We ran HSE06 hybrid DFT on tetragonal C4CdHgN4S4 (I-4) and found that its theoretical band gap is 3.60 eV. Experimentally, it has a band gap of 3.27 eV.